r²SCAN+rVV10 gives Ca2Tl8N (space group P-3m1, trigonal) a mean atomic volume of 26.4 Å³ per atom.
hybrid DFT (HSE06) predicts that BaPbTi2O6 (space group P4mm, tetragonal) has a mean atomic volume of 13.6 Å³ per atom.
DFT (r2SCAN) gives RbYBr4 (space group Cmc21, orthorhombic) a mean atomic volume of 38.1 Å³ per atom.
DFT (r2SCAN) predicts that K2Na2PtH6 (space group R-3m) has a mean atomic volume of 20.6 Å³ per atom.
DFT (r2SCAN) gives La2Cu2In (space group P4/mbm, tetragonal) a mean atomic volume of 24.3 Å³ per atom. In the lab, La2Cu2In (P4/mbm) shows a volume of 24.39 Å³/atom (diffraction).
r²SCAN+rVV10 predicts that CdIn2Te3Se (space group P1, triclinic) has a mean atomic volume of 33.6 Å³ per atom.
r²SCAN+rVV10 gives Ca2Sn3Te5 (space group I4/mmm, tetragonal) a mean atomic volume of 32.0 Å³ per atom.
r²SCAN+rVV10 predicts that KNa5H4F2 (space group P-3m1, trigonal) has a mean atomic volume of 14.1 Å³ per atom.
r²SCAN+rVV10 predicts that CdSbSe2I (space group C2/m, monoclinic) has a mean atomic volume of 28.7 Å³ per atom.
DFT (r2SCAN) gives BiNbS2 (space group P63/mmc) a mean atomic volume of 21.8 Å³ per atom.
r²SCANh gives Tl2BaO2 (space group R-3m, rhombohedral) a mean atomic volume of 23.1 Å³ per atom.
r²SCAN+rVV10 gives K2VO2F3 (space group Pnma, orthorhombic) a mean atomic volume of 14.2 Å³ per atom. In the lab, it shows a volume of 14.84 Å³/atom (diffraction).
DFT (r2SCAN) predicts that CsGaOBr2 (space group P-4) has a mean atomic volume of 33.0 Å³ per atom.
r²SCAN+rVV10 predicts that Lu2TaReN6 (space group Pc, monoclinic) has a mean atomic volume of 11.6 Å³ per atom.
DFT (r2SCAN) predicts that Ba2TlBi (space group Fm-3m, cubic) has a mean atomic volume of 39.4 Å³ per atom.
DFT-PBEsol predicts that La4N3 (space group Pm-3m, cubic) has a mean atomic volume of 20.2 Å³ per atom.
DFT (r2SCAN) gives KPbBiF8 (space group I-4, tetragonal) a mean atomic volume of 16.0 Å³ per atom.
DFT (r2SCAN) predicts that BaAg2CuTe3 (space group Pm, monoclinic) has a mean atomic volume of 27.9 Å³ per atom.
HSE06+D3 predicts that TiOBr (titanium(III) oxybromide) (space group Pmmn, orthorhombic) has a mean atomic volume of 18.1 Å³ per atom. In experiments on it, the volume is 18.77 Å³/atom (diffraction).
r²SCAN+rVV10 predicts that ice XIc (dihydrogen monoxide) has a mean atomic volume of 9.9 Å³ per atom. When H2O (R-3) is measured, the volume is 8.32 Å³/atom (diffraction).
DFT (r2SCAN) gives TlCuZrS3 (space group Cmcm, orthorhombic) a mean atomic volume of 21.7 Å³ per atom.
r²SCAN+U gives NiThF6 (space group R-3, rhombohedral) a mean atomic volume of 11.0 Å³ per atom.
DFT (r2SCAN) predicts that LaRe4Ge2 (space group Cmmm, orthorhombic) has a mean atomic volume of 18.2 Å³ per atom.
r²SCAN+rVV10 gives K4HfTe4 (space group Pnma) a mean atomic volume of 41.0 Å³ per atom.